Ge3C (space group No. 8) by PET-OMat-S (machine-learned potential) => mean atomic volume 17 A^3/atom
MnZnO2 (space group No. 156), under biaxial strain of -3% in the (0001) plane by PBEsol => mean atomic volume 12 A^3/atom
RhCu (space group No. 187) by PET-OMat-S (machine-learned potential) => mean atomic volume 13 A^3/atom
TiTaGeSi3 (space group No. 5), under biaxial strain of -2.4% in the (100) plane by PBE => mean atomic volume 14 A^3/atom
Ga7As3PSb3 (space group No. 1) by PBE => mean atomic volume 26 A^3/atom
PbSb2O6 (space group No. 146) by PBEsol => mean atomic volume 15 A^3/atom; vs measured: PbSb2O6 (P-31m): volume 14.54 Å³/atom (diffraction)
GaBAsSb (space group No. 160), at 1 GPa by RPBE => mean atomic volume 21 A^3/atom
AlCNi3 (space group No. 221), uniaxial strain ε = +4.5% along [110] by PET-OMAD-S (machine-learned potential) => mean atomic volume 10 A^3/atom
HFeO2 (space group No. 31), under biaxial strain of +1.6% in the (001) plane by SevenNet-l3i5 (machine-learned potential) => mean atomic volume 9 A^3/atom; vs measured: unstrained HFeO2 (Cmc21): volume 9.31 Å³/atom (diffraction)
Ba2MnCrO6 (space group No. 123) by PBE (remark: not the ground state) => mean atomic volume 12 A^3/atom
Bi2Sb2S3Se3 (space group R3m) by PBE+D3(BJ) => mean atomic volume 26 A^3/atom
α-AlF3 by PBE => mean atomic volume 12 A^3/atom; vs measured: volume 10.90 Å³/atom (diffraction)
Sc2YN3 (space group No. 164) by PET-OMat-S (machine-learned potential) => mean atomic volume 13 A^3/atom
Cu2SeBr2 (space group No. 47) by LDA => mean atomic volume 25 A^3/atom
hexagonal CrSi2 by LDA => mean atomic volume 11 A^3/atom; vs measured: volume 12.02 Å³/atom (diffraction)
LiTi3S6 (space group No. 164), under biaxial strain of +3% in the (0001) plane by PBE+D3(BJ) => mean atomic volume 18 A^3/atom
Cd2ZnS2Se (space group No. 119), under biaxial strain of -1% in the (001) plane by WC => mean atomic volume 24 A^3/atom
NaFeAs (space group No. 129) by PET-OMat-S (machine-learned potential) => mean atomic volume 18 A^3/atom
GeSi2N4 (space group No. 6) by PET-OMat-S (machine-learned potential) => mean atomic volume 11 A^3/atom
Zn2SSe (space group Cm) by PBEsol => mean atomic volume 21 A^3/atom
IrCo3GeSi3 (space group R3), +2% uniaxial strain along [11-20] by SevenNet-0 (machine-learned potential) => mean atomic volume 12 A^3/atom
Mo2Rh3 (space group P-3m1) by MACE-MPA-0 (machine-learned potential) => mean atomic volume 15 A^3/atom
Ta3V3GaGe (space group No. 146) by PBEsol => mean atomic volume 15 A^3/atom
CSi5 (space group No. 156) by PBE => mean atomic volume 17 A^3/atom